Simulation summary

IrPt5Ni3 [P31m] was studied in r²SCAN+rVV10, where its volume equals 13.8 A^3/atom.
CdFe2SiP [I4mm] was studied in vdW-DF2, where its volume equals 15.0 A^3/atom.
Within MACE-MPA-0 (machine-learned potential), ordered CuSn0.5Si0.5P2 [I-4] is found to have a volume of 20.0 A^3/atom.
Within DFT-PBEsol, TiNi3Cu2 [P4/mmm] is found to have a volume of 11.5 A^3/atom.
silver orthophosphate [P-3m1] (+1% uniaxial strain along [11-20]) was studied in DFT-HSE06, where its volume equals 14.5 A^3/atom. In experiments on unstrained Ag3PO4 (P-43n), the volume is 13.68 Å³/atom (diffraction).
Within DFT-HSE06, Ti2Rh2Co3Ni [Fmmm] is found to have a volume of 12.0 A^3/atom.
RbAgF2 [R-3m] was studied in BEEF-vdW, where its volume equals 28.0 A^3/atom.
LiSc2TaO6 [R3] (+2.25% biaxial strain in the (0001) plane) was studied in DFT-PBEsol, where its volume equals 11.8 A^3/atom.
Within DFT-r2SCAN, Nb2Ru2CN2 [Imm2] is found to have a volume of 11.3 A^3/atom.
Within DFT-r2SCAN, InS [Pnnm] is found to have a volume of 24.9 A^3/atom. As measured, it has a volume of 23.29 Å³/atom (diffraction).
ScZr4Mg [Cmmm] was studied in DFT-HSE06, where its volume equals 23.7 A^3/atom.
Within AM05, TiNiGe [Pnma] (-0.75% biaxial strain in the (001) plane) is found to have a volume of 13.4 A^3/atom.
WZrMo2S8 [P-6m2] was studied in HSE06+D3(BJ), where its volume equals 17.7 A^3/atom.
Within PBEsol+D3(BJ), GaBNAs [P-6m2] (at 1 GPa) (remark: doubtful: it relaxed to a cell whose proportions differ from the given one's by over 8%) is found to have a volume of 14.6 A^3/atom.
ordered MgS0.8Se0.2 [R3m] was studied in MACE-MPA-0 (machine-learned potential), where its volume equals 24.1 A^3/atom.
Within DFT-r2SCAN, aluminium niobate [I41md] is found to have a volume of 10.3 A^3/atom.
Within MACE-MPA-0 (machine-learned potential), NiCu5Sn2 [Amm2] is found to have a volume of 14.2 A^3/atom.
LaRh2NiB [P4/mmm] was studied in MACE-MPA-0 (machine-learned potential), where its volume equals 15.2 A^3/atom.
TiPtAuCu [I-4m2] was studied in DFT-r2SCAN, where its volume equals 14.8 A^3/atom.
Within PBEsol+D3(BJ), CsAgBr2 [P4/nmm] is found to have a volume of 32.1 A^3/atom. In experiments on CsAgBr2 (Cmcm), the volume is 33.86 Å³/atom (diffraction).
Sr6Ca2N4Se [R3m] (+1.6% biaxial strain in the (0001) plane) was studied in r²SCAN+D4, where its volume equals 27.1 A^3/atom.
TiZr5 [C2/m] was studied in HISS (remark: doubtful: it relaxed to a cell whose proportions differ from the given one's by over 8%), where its volume equals 22.8 A^3/atom.
CdZn5STe2Se3 [Cm] was studied in PET-OMAD-S (machine-learned potential), where its volume equals 24.5 A^3/atom.
ordered In0.5Ga0.5N [I-42d] (+0.5% biaxial strain in the (001) plane) was studied in DFT-r2SCAN, where its volume equals 13.4 A^3/atom.
Ru6ZnSi [P4/mmm] was studied in HISS, where its volume equals 13.0 A^3/atom.
Within rev-vdW-DF2, silicon disulfide [P42/mnm] is found to have a volume of 17.6 A^3/atom. When SiS2 (I-42d) is measured, the volume is 21.34 Å³/atom (diffraction).
MgCaO2 [R-3m] (-0.8% biaxial strain in the (0001) plane) was studied in DFT (LDA), where its volume equals 11.0 A^3/atom.
Within PET-MAD-S 1.6+D3(BJ) (machine-learned potential), high-temperature hexagonal barium monoaluminate (-1.5% uniaxial strain along [1-100]) is found to have a volume of 14.6 A^3/atom. In experiments on unstrained BaAl2O4 (P6322), the volume is 14.88 Å³/atom (diffraction).
K2LiScI2Br4 [I4/m] (+0.75% biaxial strain in the (110) plane) was studied in DFT-PBEsol, where its volume equals 31.1 A^3/atom.
Y2ZrScP2 [Immm] (+1.6% biaxial strain in the (001) plane) was studied in DFT (LDA), where its volume equals 20.0 A^3/atom.
wurtzite indium(III) arsenide [P63mc] was studied in LAK, where its volume equals 30.0 A^3/atom. Measurements on InAs (F-43m) find a volume of 27.79 Å³/atom (diffraction).
Within DFT-PBEsol, InHOSe [P21/m] is found to have a volume of 16.8 A^3/atom.